Simulation summary

In experiments on MoSe1.5Te0.5 (alloy, P63/mmc), the optical gap is 1.42 eV (1 layer, photoluminescence peak). According to HSE06+D3(BJ), bromine substituting for tellurium (BrTe) in hexagonal ordered MoSe1.5Te0.5 in P-6m2 (sublattice concentration 1/6) has a calculated largest eigenvalue gap in the neighborhood of the Fermi level of 0.820 eV, a calculated occupied-unoccupied gap of 0.000 eV and a maximum local spin moment of 0.184 μB. According to LDA, triclinic Hg2Zn4S3Se3 in P1 has a calculated largest eigenvalue gap in the neighborhood of the Fermi level of 0.254 eV and a calculated occupied-unoccupied gap of 0.254 eV. According to r²SCAN, Sn substituting for Cr in AlB2-type CrB2 in P6/mmm (1 in 8) has a mean density of states in a window of roughly ±0.4 eV centred on EF of 0.320 states/eV per atom, a near-EF spin polarization of 45.27 %, a net μ_spin per cell of 14.99 μB and a maximum local spin moment of 2.365 μB. At the GGA-PBEsol level, a neutral missing iron atom (VFe) in tetragonal FeCo3 in P4/nmm (32-atom simulation cell, Fe-rich chemical potentials) shows a formation energy of 1.76 eV. According to GGA-PBEsol, hexagonal HfCu2Al in P63/mmc has a mean density of states in a window of roughly ±0.4 eV centred on EF of 0.355 states/eV per atom. At the r²SCAN+SOC level, Sn substituting for Te in TlSe-type InGaTe2 in I4/mcm (1 in 16) (remark: doubtful: it includes the strain energy of another functional's geometry) shows an energy of substitution of 1.67 eV. At the PET-OMAD-S+D3(BJ) (machine-learned potential) level, monoclinic Ga2AlB2P5 in Cm shows a formation energy per atom of -0.30 eV per atom. According to GGA-PBEsol, bismuth substituting for tin (BiSn) in monoclinic Ag4Sn2Se5 in C2/m (sublattice concentration 1/6) has an energy of substitution of 0.14 eV. At the HSE level, platinum substituting for nickel (PtNi) in tetragonal NiGa5 in I4/mcm (sublattice concentration 1/4) (remark: doubtful) shows a mean density of states in a window of roughly ±0.4 eV centred on EF of 0.191 states/eV per atom. According to SevenNet-l3i5 (machine-learned potential), the (010) surface of Zr2S3 in C2/m (21.4 Å film) has a surface energy of 0.49 J m⁻². According to GGA-PBEsol, the (11-20) trigonal Ag4CuIn3 surface in P3m1 (film thickness 7.7 Å) has a surface energy of 0.66 J m⁻². According to r²SCAN, P substituting for N in pyrite-type GeN2 in Pa-3 (1 in 16) has a lattice parameter along the a axis of 4.779 Å, a mean shortest interatomic distance from the doping site of 1.639 Å and an atomic volume change ΔΩ/Ω0 of 6.286 %. At the r²SCAN level, MoO3 in P4/nmm shows a Hill shear modulus of 75.70 GPa, an isotropic Young's modulus in the Voigt–Reuss–Hill (VRH) scheme of 185.8 GPa, a single-crystal elastic constant C11 of 299.3 GPa, a single-crystal elastic constant C12 of 151.5 GPa, a single-crystal elastic constant C13 of 60.54 GPa and a single-crystal elastic constant C33 of 95.70 GPa. According to PET-OMat-S (machine-learned potential), platinum substituting for beryllium (PtBe) in zinc-blende beryllium selenide (sublattice concentration 1/27) has an energy of substitution of 3.30 eV. At the HSE level, bromine substituting for fluorine (BrF) (site 1 of 6) in orthorhombic MgScAg2F7 in Imm2 (sublattice concentration 1/28) shows a lattice parameter along the a axis of 7.778 Å, a cell length b of 10.46 Å, a c of 7.888 Å, an average distance from the impurity site to the 2 nearest atoms of 2.780 Å and an atomic volume change ΔΩ/Ω0 of 3.082 %. At the HSE level, the (100) surface of NiAl2 in I4/mmm (10.0 Å film) shows a calculated E_gap of 0.00 eV. At the SOGGA level, a neutral missing chlorine atom (VCl) (site 2 of 3) in monoclinic tin dichloride in C2/m (27-atom supercell) shows a net μ_spin per cell of 0.999 μB and a maximum local spin moment of 0.275 μB. At the SevenNet-l3i5 (machine-learned potential) level, the (010) orthorhombic CdHg4SSe4 surface in Imm2 (film thickness 8.6 Å) shows a surface energy of 0.15 J m⁻². At the r²SCAN level, the (100) tetragonal SrRhCoSi2 surface in I-4m2 (film thickness 4.0 Å) shows a work function φ of 3.76 eV. At the GGA-PBEsol level, arsenic substituting for selenium (AsSe) in monoclinic Ag2HgSiS2Se2 in C2 (sublattice concentration 1/8) shows a calculated occupied-unoccupied gap of 0.000 eV. According to r²SCAN, the (010) orthorhombic MnFe4Ni surface in Amm2 (film thickness 8.5 Å) has a net magnetic moment μ of 2.71 μB/atom. At the HISS level, tetragonal Mg7NiO8 in P4/mmm shows a calculated largest eigenvalue gap in the neighborhood of the Fermi level of 4.747 eV, a calculated occupied-unoccupied gap of 4.747 eV and a maximum local spin moment of 1.774 μB. According to GGA-PBEsol, indium substituting for silver (InAg) in chalcopyrite silver thioaluminate (sublattice concentration 1/8) has an energy of substitution of 1.20 eV. At the r²SCAN level, Mg4Zr4Cu3AgIn4 in P-43m shows a volume of 19.4 Å³/atom.